crystal & space group & system & functional & remark & result & lab value \\
\hline
barium zirconium lead oxide (Ba2ZrPbO6) & I4/m, tetragonal & +1.6% biaxial strain in the (001) plane & HSE06@PBE & - & calculated smallest direct gap 3.763 eV & - \\
InS2Tl-III & - & +1% biaxial strain in the (11-20) plane & LAK & - & calculated smallest direct gap 2.067 eV & unstrained InS2Tl (monoclinic layered, C2/c): smallest direct gap 2.28 eV (300 K, optical measurements) \\
aluminum gallium magnesium oxide (AlGaMgO4) & R3m, rhombohedral & - & MACE-MPA-0 (machine-learned potential) & - & volume 10.6 Å³/atom & - \\
C2SiW & P3m1, trigonal & - & PBEsol & - & energy of formation 0.22 eV/atom & - \\
intermetallic VPt3 & Pm-3m, cubic & - & revPBE & - & energy of formation -0.44 eV/atom & VPt3 (I4/mmm): formation enthalpy -110 kJ/mol (direct synthesis calorimetry at 1473 K) \\
gallium telluride (GaTe) & - & two-dimensional structure & PBE+D3 & - & mean electron mass 0.29 m_e & - \\
YTaO4 & P-4m2 & at 6 GPa & HSE06@PBE & - & calculated band gap 4.28 eV & YTaO4 (phase not stated): optical gap 5.1 eV (undoped, absorption and luminescence spectra) \\
Pb2HfSnO6 & P4/mmm & - & PBEsol & - & calculated smallest direct gap 2.431 eV & - \\
strontium magnesium fluoride (SrMgF4) & P4/nmm, tetragonal & - & PBEsol & doubtful & hole mass (harmonic mean over directions) 3.107 m_e & - \\
ZnSnO3 & R32 & - & r2SCAN & without LO-TO splitting & top optical phonon 674 cm-1 & - \\
Cd4SSe2Te & Cm & - & PBE & - & mean electron mass 0.06 m_e & - \\
Zr5SiN8 & I-4 & - & PET-MAD-S 1.6 (machine-learned potential) & without LO-TO splitting & top optical phonon 792 cm-1 & - \\
MoS2 & - & sheet, +1.5% uniaxial strain along a shortest lattice vector & HSE06 & - & calculated band gap 2.03 eV & - \\
intermetallic InBi & Fm-3m, cubic & - & r2SCAN & - & volume 30.7 Å³/atom & InBi (P4/nmm): volume 29.88 Å³/atom (diffraction) \\
BaSnO3 & Imma & - & PBE & doubtful & hole mass (harmonic mean over directions) 1.097 m_e & - \\
C2Ge2Si3Sn & P3m1, trigonal & - & MACE-MPA-0 (machine-learned potential) & - & energy of formation 0.14 eV/atom & - \\
CaCdCo4O8 & F-43m & - & PBE & - & volume 10.9 Å³/atom & - \\
chromium vanadium antimonide (CrVSb2) & P-3m1, trigonal & - & PET-OMat-S (machine-learned potential) & without LO-TO splitting & top optical phonon 234 cm-1 & - \\
corundum-type Cr2O3 & - & at 10 GPa & PBE & - & largest spin moment on one atom 2.467 μB & Cr2O3 (corundum, R-3c) at ambient pressure: ordered moment 2.8 μB (for Cr, neutron diffraction) \\
iron cobalt silicide (Fe3Co3Si2) & R3m, rhombohedral & -0.5% biaxial strain in the (0001) plane & LDA & - & lattice constant a 3.860 Å; lattice constant c 19.08 Å; density 8.102 g/cm³; mean distance to the nearest neighbour 2.357 Å; shortest distance from Co to its first shell of neighbours 2.351 Å; longest distance from Co to its first shell of neighbours 2.405 Å & - \\
AlLaO6PbTi & P42/mmc, tetragonal & - & mBJ & doubtful: the result may have an error that comes from the set-up or the analysis & mean electron mass 2.34 m_e & - \\
TaMoW2 & Pmmm & - & rSCAN & doubtful: it includes the strain energy of another functional's geometry & energy of formation -0.11 eV/atom & - \\
hafnium zirconium oxide (HfZrO4) & Pmmn, orthorhombic & -1% biaxial strain in the (001) plane & PBEsol & - & volume 10.8 Å³/atom & - \\
GeSi3W2 & Cm, monoclinic & - & PBEsol & - & energy of formation -0.33 eV/atom & - \\
Ge3N8SiZn4 & P1, triclinic & -1.2% uniaxial strain along [010] & PBE & - & hole mass (harmonic mean over directions) 1.181 m_e; energy relative to the unstrained cell 1.005 meV/atom; uniaxial stress, positive in tension -2.215 GPa & - \\
hafnium zirconium titanium oxide (HfZrTi2O8) & C2/m, monoclinic & +1% biaxial strain in the (100) plane & PBE & - & mean electron mass 0.98 m_e & - \\
Cd5SSe5Zn & Cm, monoclinic & +1.2% uniaxial strain along [010] & LAK & - & mean electron mass 0.13 m_e & - \\
strontium calcium hafnium oxide (SrCaHf2O6) & Fm-3m, cubic & - & r2SCAN & doubtful & hole mass (harmonic mean over directions) 1.249 m_e & - \\
cadmium mercury telluride (Cd3HgTe4) & P3m1, trigonal & - & r2SCAN & without LO-TO splitting & top optical phonon 154 cm-1 & - \\
Ge7Se6Te & C2/m, monoclinic & at 3 GPa & LDA & - & volume 20.8 Å³/atom & - \\
intermetallic RuIr & P-6m2, hexagonal & on the lattice of LiIr & SCAN & doubtful & density of states within about 0.2 eV of the Fermi level 0.843 states/eV per atom & - \\
calcium magnesium nitride (CaMg2N2) & P-3m1, trigonal & - & PBE & - & volume 13.4 Å³/atom & - \\